DFT results

When AgTlSe (Pnma) (-1.6% biaxial strain in the (010) plane) is calculated with GGA-PBEsol, the volume is 23.1 Å³/atom. Experiment gives unstrained AgTlSe (Pnma) a volume of 25.11 Å³/atom (diffraction).

We ran HSE on tetragonal ScRhPt2 (P4/mmm) (+1% uniaxial strain along [100]) and found that its lowest optical phonon at the zone centre (negative if imaginary) is 120.4 cm⁻¹.

We ran GGA-PBEsol on A-type Y2O3 (P-3m1) and found that its lowest optical phonon at the zone centre (negative if imaginary) is 139.8 cm⁻¹, its mean electronic relative permittivity is 4.502, its long-wavelength refractive index (mean over directions) is 2.122 and its birefringence (extraordinary less ordinary index) is -0.043. Experiment gives Y2O3 (Ia-3) an electronic permittivity of 3.72 (square of refractive index) and a refractive index of 1.92 (mean index).

We ran r²SCAN+rVV10 on β-ZrMo2O8 and found that its volume is 12.9 Å³/atom. Measurements on ZrMo2O8 (C2/c) find a volume of 13.00 Å³/atom (diffraction).